InGaSe2 in P-3m1, sheet, 1 layer by HSE06 => calculated direct band gap 2.572 eV
HfZr3O8 in Pmm2, neutral zirconium vacancy (V_Zr) (site 2 of 2), 24-atom supercell, referenced to the pure elements by MACE-MPA-0 (machine-learned potential) => formation energy E_f 15.16 eV
GaAl2As3 in I-4m2, neutral Ga interstitial, 30-atom cell by PBEsol => largest host-atom relaxation distance 0.165 Å
Pt2S2SeTe (010) surface in Cm, d_slab = 5.6 Å by r2SCAN => work function Φ 5.40 eV
Mo6IrAu in Pm-3 by r2SCAN+D3(BJ)-ATM (remark: doubtful: the average over energy may be far from the value at the Fermi level itself, and can even change the other way) => DOS within ~0.4 eV of E_F 0.969 states/eV per atom
Li4S3O in P3m1 by MACE-MPA-0 (machine-learned potential) => average volume per atom 14.5 Å^3/atom
Zr4CuHg in P4/mmm, (101) surface, 9.3 Å film by PBE => work function Φ 3.32 eV
C15 ZrV2 in Fd-3m, neutral vanadium vacancy (Vac_V), supercell size: 24 atoms, chemical potential limit: Zr-rich by r2SCAN => formation energy E_f 2.11 eV
MnGa2S4, bismuth at the manganese position (Bi_Mn) in a sheet, sublattice concentration 1/4 by LDA => DOS within ~0.4 eV of E_F 0.268 states/eV per atom, near-E_F spin polarization 10.23 %, net spin magnetisation per cell 13.78 μ_B, largest local magnetic moment (spin contribution) 4.419 μ_B
NiAs2 (111) surface in Fm-3m, d_slab = 16.7 Å by PBEsol => work function Φ 4.87 eV
MnPtSb (110) surface in F-43m, d_slab = 6.6 Å by PET-OMat-S (machine-learned potential) => γ_surf 0.99 J/m2
TaSiAs in P4/nmm by PBEsol => heat of formation -0.59 eV/atom
GaAl2P3 (11-20) surface in P3m1, d_slab = 3.9 Å by AM05 => EA 3.54 eV
InAlPAs in R3m, (11-20) surface, 4.1 Å film by PBEsol => ionization potential 5.56 eV
AlN in F-43m, (110) surface, 7.7 Å film by RPBE => EA 3.02 eV; vs observed: AlN (phase not stated): electron affinity 1.9 eV (clean surface, approximate)
Ta2Se5 in Pmmn, atomically thin sheet, 2 ML by r2SCAN+rVV10 => ionization potential 6.37 eV
Pd6SiGe2 in P-6 by LDA (VWN) => DOS within ~0.4 eV of E_F 0.227 states/eV per atom
matlockite-type BaFCl by LDA => calculated maximum gap around the Fermi energy 5.151 eV, calculated energy gap between occupied and unoccupied states 5.151 eV
MoSeTe in P-6m2, niobium at the molybdenum position (Nb_Mo) (next to 3 Se and 3 Te), 25% Nb-doped by PBE (remark: doubtful: the moment doesn't fit the electron count, so bands are partly filled on this k-mesh) => calculated energy gap between occupied and unoccupied states 0.000 eV
Al4P3As in R3m, neutral arsenic vacancy (V_As), supercell of 32 atoms by PBE => avg. 1NN radial relaxation around the defect (+ outward, − inward) -0.166 Å, largest host-atom relaxation distance 0.170 Å
CoNiGeSi (001) surface in P21/m, d_slab = 11.7 Å by PBEsol => work function Φ 4.49 eV
Zn2TiSnO6 in R3 by PBE (remark: doubtful: it includes the strain energy of another functional's geometry) => energy of mixing ΔE_mix (reference states: ZnTiO3 and ZnSnO3, both in space group R3c) 13.61 meV atom⁻¹
delafossite AgAlO2 in R-3m by PBE => unit cell dimension a 2.912 Å, lattice constant c 18.51 Å; vs observed: a = 2.887, c = 18.316 Å (3-layer polytype, powder XRD)
Al5PAs3Sb (11-20) surface in R3m, d_slab = 6.1 Å by revTPSS => EA 5.02 eV
Al2PAs in P-4m2, neutral P-on-Al antisite, 32-atom cell, from the pure elements by PBE+D3(BJ) (remark: doubtful: it includes the strain energy of another functional's geometry) => formation energy E_f 2.75 eV
geikielite (MgTiO3) in R-3, niobium at the titanium position (Nb_Ti), 25% Nb-doped by r2SCAN+rVV10 => net spin magnetisation per cell 1 μ_B, largest local magnetic moment (spin contribution) 0.422 μ_B
Hf2SnGeO8 in Cmmm, neutral germanium-on-hafnium antisite defect (Ge_Hf), supercell of 24 atoms by r2SCAN => avg. 1NN radial relaxation around the defect (+ outward, − inward) -0.108 Å, largest host-atom relaxation distance 0.146 Å
GeSSe in P3m1, atomically thin sheet, 3 ML by PBE+D3 (remark: doubtful) => work function Φ 5.53 eV
Pb3CdTe4 in R-3m, antimony at the cadmium position (Sb_Cd), sublattice concentration 1/4 by PET-OMat-S (machine-learned potential) => substitution energy E_sub 0.49 eV
Al3GaP4 in P-43m by HSE06 => calculated maximum gap around the Fermi energy 2.297 eV, calculated energy gap between occupied and unoccupied states 2.297 eV
LiYGa4 in P-6m2 by r2SCAN => DOS within ~0.4 eV of E_F 0.097 states/eV per atom
KAu4Sn2 in I4/mcm, neutral native potassium interstitial (K_i), supercell of 28 atoms by PW91 => DOS within ~0.4 eV of E_F 0.318 states/eV per atom